{"formula": "211 MAX phase AlTa2C", "xc": "OFR2", "remark": "without LO-TO splitting", "top zone-centre optical mode [1/cm]": 663}
{"formula": "rock-salt CaSe", "xc": "HSE06+D3", "remark": "without LO-TO splitting", "top zone-centre optical mode [1/cm]": 199, "experiment": "highest zone-centre phonon = 168 cm⁻¹ (single crystal, infrared reflection)"}
{"formula": "W2LuKO8", "sg": "C2/c", "xc": "HSEsol", "remark": "without LO-TO splitting", "top zone-centre optical mode [1/cm]": 976}
{"formula": "perovskite TiYO3", "sg": "Pnma", "xc": "PBE+D3", "remark": "without LO-TO splitting", "top zone-centre optical mode [1/cm]": 532, "experiment": "highest zone-centre phonon = 650 cm⁻¹ (single crystal, 80 K, polarized Raman scattering)"}
{"formula": "Cu3YBa2O7", "sg": "Pmmm", "xc": "BEEF-vdW", "remark": "without LO-TO splitting", "top zone-centre optical mode [1/cm]": 542}
{"formula": "BiAgCs2Br6", "sg": "Fm-3m", "xc": "optB86b-vdW", "remark": "without LO-TO splitting", "top zone-centre optical mode [1/cm]": 175, "experiment": "highest zone-centre phonon = 177 cm⁻¹ (by Raman spectroscopy, on a single crystal)"}
{"formula": "chalcopyrite CuGaS2", "sg": "I-42d", "xc": "PBEsol, harmonic, on the crystal relaxed again in that", "remark": "without LO-TO splitting", "top zone-centre optical mode [1/cm]": 357, "experiment": "highest zone-centre phonon = 372 cm⁻¹ (chalcopyrite, Raman spectroscopy)"}
{"formula": "ZnMn2O4", "sg": "I41/amd", "xc": "vdW-DF-cx", "remark": "without LO-TO splitting", "top zone-centre optical mode [1/cm]": 652, "experiment": "highest zone-centre phonon = 679 cm⁻¹ (tetragonal spinel, ceramic, 300 K, micro-Raman scattering)"}
{"formula": "HgCr2S4", "sg": "Fd-3m", "xc": "vdW-DF2", "remark": "without LO-TO splitting", "top zone-centre optical mode [1/cm]": 344}
{"formula": "alpha-MoO3", "xc": "r2SCAN0", "remark": "without LO-TO splitting", "top zone-centre optical mode [1/cm]": 1124, "experiment": "highest zone-centre phonon = 992 cm⁻¹ (alpha, orthorhombic layered, 300 K, micro-Raman)"}
{"formula": "rock-salt EuS", "sg": "Fm-3m", "xc": "r2SCAN+D3", "remark": "without LO-TO splitting", "top zone-centre optical mode [1/cm]": 205, "experiment": "zone-centre TO phonon = 178 cm⁻¹ (300 K)"}
{"formula": "ZrSnS3", "sg": "Pnma", "xc": "revPBE+D3", "remark": "without LO-TO splitting", "top zone-centre optical mode [1/cm]": 343, "experiment": "highest zone-centre phonon = 331.5 cm⁻¹ (single crystal, 5 K, Raman)"}
{"formula": "tetragonal MoBaO4", "xc": "HSE06", "remark": "without LO-TO splitting", "top zone-centre optical mode [1/cm]": 937, "experiment": "highest zone-centre phonon = 892 cm⁻¹ (spontaneous Raman)"}
{"formula": "MnCoNiLi3O6", "sg": "C2", "xc": "r2SCANh", "remark": "without LO-TO splitting", "top zone-centre optical mode [1/cm]": 631}
{"formula": "pyrochlore Y2Ti2O7", "sg": "Fd-3m", "xc": "PBE", "remark": "without LO-TO splitting", "top zone-centre optical mode [1/cm]": 750}
{"formula": "2H-WSe2", "sg": "P63/mmc", "xc": "PBE+U", "remark": "without LO-TO splitting", "top zone-centre optical mode [1/cm]": 300, "experiment": "highest zone-centre phonon = 310 cm⁻¹ (resonant Raman scattering)"}
{"formula": "Ti3GeC2 MAX phase", "xc": "PBEsol", "remark": "without LO-TO splitting", "top zone-centre optical mode [1/cm]": 679, "experiment": "highest zone-centre phonon = 664 cm⁻¹ (highest Raman-active mode, A1g, Raman spectroscopy)"}
{"formula": "ZrS3", "sg": "P21/m", "xc": "HSE06", "remark": "without LO-TO splitting", "top zone-centre optical mode [1/cm]": 558, "experiment": "highest zone-centre phonon = 527 cm⁻¹ (monoclinic ZrS3 type, Raman spectroscopy)"}
{"formula": "PbF2", "sg": "Fm-3m", "xc": "MS2", "remark": "without LO-TO splitting", "top zone-centre optical mode [1/cm]": 249, "experiment": "highest zone-centre phonon = 257 cm⁻¹ (300 K, Raman scattering)"}
{"formula": "BN", "sg": "F-43m", "xc": "LAK", "remark": "without LO-TO splitting", "top zone-centre optical mode [1/cm]": 1048, "experiment": "highest zone-centre phonon = 1056 cm⁻¹ (zinc blende (cubic), Raman scattering)"}
{"formula": "delafossite CuGaO2", "sg": "R-3m", "xc": "RPBE", "remark": "without LO-TO splitting", "top zone-centre optical mode [1/cm]": 654, "experiment": "highest zone-centre phonon = 729 cm⁻¹ (rhombohedral delafossite, Raman spectroscopy)"}
{"formula": "honeycomb IrNa2O3", "xc": "LAK", "remark": "without LO-TO splitting", "top zone-centre optical mode [1/cm]": 588}
{"formula": "SnCoCu2S4", "sg": "I-42m", "xc": "LDA", "remark": "without LO-TO splitting", "top zone-centre optical mode [1/cm]": 361}
{"formula": "Cr2ZnO4", "sg": "Fd-3m", "xc": "HSE06", "remark": "without LO-TO splitting", "top zone-centre optical mode [1/cm]": 699, "experiment": "highest zone-centre phonon = 688 cm⁻¹ (cubic spinel, single crystal, 300 K, Raman scattering)"}
{"formula": "chalcopyrite CuInS2", "sg": "I-42d", "xc": "optB86b-vdW", "remark": "without LO-TO splitting", "top zone-centre optical mode [1/cm]": 311, "experiment": "highest zone-centre phonon = 328 cm⁻¹ (infrared spectroscopy)"}
{"formula": "orthorhombic Sb2Se3", "sg": "Pnma", "xc": "AM05", "remark": "without LO-TO splitting", "top zone-centre optical mode [1/cm]": 222, "experiment": "highest zone-centre phonon = 213.3 cm⁻¹ (orthorhombic Pbnm, single crystal, Raman spectroscopy)"}
{"formula": "BiTeI", "sg": "P3m1", "xc": "r2SCAN0", "remark": "without LO-TO splitting", "top zone-centre optical mode [1/cm]": 157, "experiment": "highest zone-centre phonon = 150 cm⁻¹ (trigonal layered ambient-pressure phase, single crystal, polarised Raman spectroscopy)"}
{"formula": "AlN", "sg": "F-43m", "xc": "HSE06", "remark": "without LO-TO splitting", "top zone-centre optical mode [1/cm]": 665, "experiment": "AlN (F-43m): highest zone-centre phonon = 646 cm⁻¹ (film, infrared spectroscopic ellipsometry)"}
{"formula": "Al14Ca12O33", "sg": "I-4", "xc": "r2SCAN, harmonic", "remark": "without LO-TO splitting", "top zone-centre optical mode [1/cm]": 933}
{"formula": "chalcopyrite CdSiP2", "xc": "r2SCANh", "remark": "without LO-TO splitting", "top zone-centre optical mode [1/cm]": 486}
{"formula": "B3 AlP", "xc": "r2SCAN0", "remark": "without LO-TO splitting", "top zone-centre optical mode [1/cm]": 449, "experiment": "zone-centre TO phonon = 54.6 meV (300 K)"}
{"formula": "rutile-type RuO2", "xc": "r2SCAN0", "remark": "without LO-TO splitting", "top zone-centre optical mode [1/cm]": 826, "experiment": "highest zone-centre phonon = 715 cm⁻¹ (rutile, B2g, highest of Raman-active modes only, Raman scattering)"}